First-principles data

β-HgS in F-43m, #216, +1% biaxial strain in the (001) plane by WC (remark: doubtful: the pseudopotential, basis or grid may have caused an error; without LO-TO splitting) → highest zone-center phonon frequency 212 cm-1; vs experiment: HgS (F-43m): highest zone-centre phonon = 177 cm⁻¹ (film, optical spectra)